Within MACE-MPA-0 (machine-learned potential), RbHO (Cmc2_1) is found to have a cell volume per atom of 16.8 Å^3/atom.
SrO2 (C2/c) was studied in DFT (PBEsol), where its cell volume per atom equals 14.7 Å^3/atom. Experiment gives SrO2 (I4/mmm) a volume of 13.76 Å³/atom (diffraction).
SnIn4Te7 (P-3m1) was studied in r2SCAN+rVV10, where its cell volume per atom equals 31.4 Å^3/atom.
MgZrRu4 (F-43m) ((001) biaxial strain, ε = +2%) was studied in r2SCAN+D3(BJ)-ATM, where its cell volume per atom equals 16.0 Å^3/atom.
Within HISS, Ni3TeO6-type ScSbMn2O6 (remark: not the ground state) is found to have a cell volume per atom of 11.4 Å^3/atom.
Within vdW-DF2, SrCdO2 (R-3m) is found to have a cell volume per atom of 16.3 Å^3/atom.
CaCuIn5 (P4/mmm) was studied in r2SCAN+SOC, where its cell volume per atom equals 23.6 Å^3/atom.
Within SCAN, MgRh2PtB (P4/mmm) is found to have a cell volume per atom of 13.6 Å^3/atom.